Formula	Space group	System	observed	Method	Remark	Result
CrOCl	-	free-standing 2D crystal, +1% in-plane uniaxial strain perpendicular to the shortest lattice vector	-	hybrid DFT (HSE06)	-	electron affinity 4.31 eV
CdMnSSe	Pmm2, No. 25	AFM stacking of FM (010) layers	-	PBEsol+U+SOC	-	net magnetization 0.00 μ_B/atom
PdIn	C2/m, No. 12	-	-	DFT-PBEsol	-	transverse wave speed c$_{T}$ in a polycrystalline solid 2.140 km s⁻¹; Debye temperature derived from elastic moduli 271.4 K
MnGe2	I4/mmm	-	-	HISS	doubtful	C$_{44}$ 16.27 GPa; ν$_{VRH}$ 0.332; longitudinal acoustic velocity (polycrystalline average) 3.830 km s⁻¹; transverse wave speed c$_{T}$ in a polycrystalline solid 1.920 km s⁻¹; Debye temperature derived from elastic moduli 247.1 K
Ta$_{2}$Co$_{2}$SiGe	Pm, No. 6	-	-	hybrid DFT (HSE06)	-	atomic volume 14.1 Å³/atom
LaHg$_{2}$Cd	Fm$\bar{3}$m, No. 225	lattice parameters set to LaHg$_{2}$Tl values	-	DFT (LDA)	-	longitudinal acoustic velocity (polycrystalline average) 2.680 km s⁻¹; transverse wave speed c$_{T}$ in a polycrystalline solid 1.196 km s⁻¹; Debye temperature derived from elastic moduli 137.3 K
Ni3AgSb2Bi	Cm	-1.5% uniaxial strain along [001]	-	DFT (r2SCAN)	-	atomic volume 18.1 Å³/atom
Mn3Co3Ni2	Immm	+1% biaxial strain in the (100) plane	-	DFT-PBEsol	-	longest Mn–neighbour distance in the first coordination sphere 2.880 Å; perpendicular strain ε$_{⊥}$ along the (100) normal -1.433 %
La$_{2}$Cr$_{2}$C$_{3}$	C2/m, No. 12	-	-	DFT-PBEsol	-	atomic volume 14.3 Å³/atom
TiPt$_{3}$SiGe	P$\bar{6}$m2, No. 187	-	-	PBEsol+SOC	-	net magnetization 0.08 μ_B/atom
Ga$_{2}$Te$_{2}$S$_{3}$	C2/m, No. 12	-	-	r2SCAN+D3(BJ)	doubtful	harmonic average of the effective mass of holes over crystal directions 0.229 m_e
ZnHgV$_{2}$O$_{7}$	C2/m, No. 12	ordered, space group C2, 67% unlike pairs	-	DFT (r2SCAN)	doubtful: two programs disagree under PBEsol	average electron effective mass 1.72 m_e
RuN$_{3}$O$_{3}$Br	P6$_{3}$mc, No. 186	-	-	rVV10	-	lowest zone-center optical phonon frequency (negative if imaginary) 31.05 1/cm
NiPt3O8	P-3m1	+2.25% biaxial strain in the (0001) plane	-	rev-vdW-DF2	-	calculated band gap 0.50 eV
Mg4Ta2O9	P3	-	-	DFT (r2SCAN)	doubtful: it includes the strain energy of another functional's geometry	heat of formation -2.83 eV/atom
Pd$_{6}$FeAl$_{2}$	Fmmm, No. 69	-	-	OFR2	doubtful: it includes the strain energy of another functional's geometry	heat of formation -0.53 eV/atom
Pt$_{6}$Al$_{8}$Si	R$\bar{3}$, No. 148	lattice parameters set to Pt$_{6}$Ga$_{8}$Si values	-	DFT (r2SCAN)	-	density of states within about 0.4 eV of the Fermi energy 0.178 states/eV per atom
AuAgCl$_{6}$	P312, No. 149	-	-	hybrid DFT (HSE06)	-	calculated smallest direct gap 1.363 eV
MoIr$_{3}$Ni$_{2}$	C2/m, No. 12	-	-	hybrid DFT (HSE06)	-	density of states within about 0.2 eV of the Fermi energy 0.517 states/eV per atom
ordered MgS$_{0.5}$Te$_{0.5}$	Cm, No. 8	-	-	MS0	-	calculated band gap 2.29 eV
C$_{15}$H$_{15}$N$_{3}$O$_{2}$	P$\bar{1}$, No. 2	-	-	vdW-DF-C09	doubtful	average electron effective mass 4.81 m_e
C$_{4}$H$_{12}$Ag$_{2}$N$_{4}$O$_{8}$Pt	P2$_{1}$/c, No. 14	at p = 1 GPa	C4H12Ag2N4O8Pt (P21/c) at ambient pressure: volume = 10.39 Å³/atom (120 K, diffraction)	HSE06+D3	-	atomic volume 10.0 Å³/atom
GdBi$_{2}$O$_{4}$Cl	P4/mmm, No. 123	-1% isotropic strain within the (001) plane	-	LDA (VWN)	-	net magnetization 0.88 μ_B/atom
AuAg4Zn4	I4/mmm	-	-	HISS	-	density of states within about 0.2 eV of the Fermi energy 0.241 states/eV per atom
TaIr$_{2}$Al$_{5}$	I4/mmm, No. 139	-	-	BLYP	-	density of states within about 0.2 eV of the Fermi energy 0.148 states/eV per atom
TaSn$_{2}$SSe$_{5}$	P3m1, No. 156	-0.75% isotropic strain within the (0001) plane	-	r2SCAN+D3(BJ)	-	density of states within about 0.2 eV of the Fermi energy 0.258 states/eV per atom; E(ε) − E(0) 1.342 meV per atom; direction-averaged in-plane stress σ$_{ip}$ (positive for tension) -1.180 GPa
FeCu4S5	I-4	-	-	DFT-PBEsol	-	atomic volume 16.9 Å³/atom
MgBe$_{7}$S$_{5}$Se$_{3}$	P3m1, No. 156	-	-	vdW-DF2	-	average electron effective mass 0.54 m_e
Li$_{3}$ScBi$_{2}$	P$\bar{3}$m1, No. 164	lattice parameters set to Li$_{3}$YBi$_{2}$ values	-	DFT (r2SCAN)	-	calculated band gap 0.00 eV
Sc$_{3}$Ni$_{2}$Ag$_{3}$	P$\bar{6}$2m, No. 189	-	-	SevenNet-l3i5 (machine-learned potential)	without LO-TO splitting	highest phonon wavenumber at q = 0 (without LO–TO splitting) 180 1/cm
Ca$_{2}$PbO$_{3}$	P$\bar{3}$m1, No. 164	-	-	DFT (LDA)	-	atomic volume 14.3 Å³/atom
MnCo$_{2}$Tl$_{3}$	P4/mmm, No. 123	-	-	hybrid DFT (HSE06)	-	calculated band gap 0.00 eV